Computed values

orthorhombic ZnAgRbS2 (space group No. 67) by DFT-HSE06 → calculated band gap 2.91 eV; vs lab value: ZnAgRbS2 (alloy, I4/mmm): band gap 2.05 eV (UV-vis diffuse reflectance)
rhombohedral AlPtBa2 (space group No. 160) by HSEsol → calculated band gap 0.00 eV
BaPtTe (space group Cmcm) by r²SCAN+rVV10 → calculated band gap 0.00 eV
Ni (space group R-3m), (10-11) surface, 10.5 Å film by DFT-r2SCAN → calculated band gap 0.00 eV; vs lab value: bulk Ni (phase not stated): band gap 0 eV (a metal, no gap)